lithium orthovanadate (Li3VO4) (space group P2/c, no. 13), -3% uniaxial deformation along [010] / DFT-r2SCAN / mean atomic volume: 8 Å³/atom [experimental value: unstrained Li3VO4 (Pmn21): volume = 10.65 Å³/atom (diffraction)]